Simulation summary

Formula & Space group & System & Theory & Remark & Result & measured \\
\hline
Cr4Rh4Ni5 & I4/m & (110) surface, 19.4 Å film & DFT (PBEsol) & doubtful & net magnetization 0.15 μ_B/atom & - \\
orthorhombic ordered Ta$_{0.5}$Nb$_{1.5}$Au & Imma & - & PET-MAD-S 1.6 (machine-learned potential) & - & S-wave velocity of the polycrystalline material 1.752 km s⁻¹; θ$_{D}$ from elastic constants 225.2 K & - \\
pyrite-type GeN$_{2}$(001) & - & film thickness 4.7 Å & MACE-MPA-0+D3(BJ) (machine-learned potential) & - & surface energy 1.12 J/m^2 & - \\
monoclinic Al$_{2}$Si$_{2}$O$_{7}$ & P2$_{1}$/c & - & DFT (PBEsol) & doubtful & reciprocal of the direction-averaged inverse hole effective mass 3.003 m_0 & - \\
RuO2 & Pa-3 & As substituting for O, 1 in 16 & r2SCAN meta-GGA & - & mean density of states in a window of roughly ±0.4 eV centred on E$_{F}$ 0.563 states/eV per atom & - \\
rhombohedral ordered In$_{3}$Se$_{3.5}$S$_{0.5}$ & R$\bar{3}$m & dopant pair: middle & DFT-LDA & - & mean density of states in a window of roughly ±0.4 eV centred on E$_{F}$ 0.181 states/eV per atom & - \\
NbO & Pm-3m & - & PBEsol+SOC & - & mean density of states in a window of roughly ±0.4 eV centred on E$_{F}$ 0.405 states/eV per atom & - \\
trigonal Cu$_{2}$Bi$_{6}$SiGeSe$_{14}$ & P3 & - & MS-B86bl & doubtful: it includes the strain energy of another functional's geometry & ΔE$_{f}$ -0.23 eV per atom & - \\
hexagonal PtNbGe & P$\bar{6}$m2 & neutral Pt$_\text{Ge}$, relative to the pure elements, supercell of 36 atoms & HSE06 hybrid DFT & doubtful: it includes the strain energy of another functional's geometry & E$_{f}$ -1.15 eV & - \\
orthorhombic Co$_{3}$W(100) & Pmmn & film thickness 4.0 Å & HSE06 hybrid DFT & - & net magnetization 0.85 μ_B/atom & - \\
tetragonal InCd$_{2}$NaS$_{4}$ & I$\bar{4}$2m & neutral In$_\text{Na}$, 32-atom supercell & r2SCAN meta-GGA & - & mean outward displacement of first-shell atoms from the defect site 0.162 Å; maximum change in position of a host atom 0.174 Å & - \\
orthorhombic ordered Ta$_{0.25}$Nb$_{0.75}$N & Pmm2 & - & SevenNet-0 (machine-learned potential) & - & ΔE$_{f}$ -1.02 eV per atom & - \\
monoclinic VLiF$_{6}$(100) & C2/m & film thickness 11.3 Å & DFT (PBEsol) & - & IP 9.72 eV & - \\
NiHfAs2 & Pnma & (001) surface, 6.5 Å film & optB88-vdW & - & mean density of states in a window of roughly ±0.2 eV centred on E$_{F}$ 0.601 states/eV per atom & - \\
cubic Ag$_{3}$AsO$_{4}$ & P$\bar{4}$3n & Zn$_\text{As}$, 1-in-4 replacement & r2SCAN meta-GGA & - & mean density of states in a window of roughly ±0.4 eV centred on E$_{F}$ 0.476 states/eV per atom & - \\
hexagonal CoMnGe & P6$_{3}$/mmc & - & r2SCAN meta-GGA & - & mean density of states in a window of roughly ±0.4 eV centred on E$_{F}$ 0.536 states/eV per atom; DOS spin polarization near E$_{F}$ -13.27 %; max. atomic spin moment m$_{s}$ 3.413 μ_B & ordered moment = 2.4 μB (hexagonal Ni2In-type, for Mn, NMR) \\
monoclinic CdPb$_{5}$S$_{6}$(010) & C2/m & film thickness 12.3 Å & DFT-LDA & - & IP 4.85 eV & - \\
BaYb2NiO5 & Immm & (100) surface, 3.7 Å film & optPBE-vdW & 4f levels left out & IP 3.88 eV & - \\
monoclinic ordered Sc$_{0.5}$Al$_{0.5}$N & Pm & neutral Vac$_\text{Al}$ (site 1 of 4), 32-atom supercell & DFT (PBEsol) & - & theoretical largest eigenvalue gap in the neighborhood of the Fermi level 2.141 eV & - \\
FeCo3Ga4 & P4/mmm & - & DFT (PBEsol) & - & ΔE$_{f}$ -0.29 eV per atom & - \\
K2CuNbS4 & Fddd & (100) surface, 6.9 Å film & optB88-vdW & doubtful: it includes the strain energy of another functional's geometry & surface energy 1.12 J/m^2 & - \\
CaMg2P2O8 & P-3 & (10-11) surface, 11.5 Å film & AM05 & - & IP 6.31 eV & - \\
tetragonal TlHF$_{2}$(100) & I4/mcm & film thickness 8.8 Å & DFT (PBEsol) & - & theoretical minimum vertical band gap 3.531 eV & - \\
MnGaSn & I4/mmm & - & DFT (PBEsol) & - & net magnetization 0.71 μ_B/atom & - \\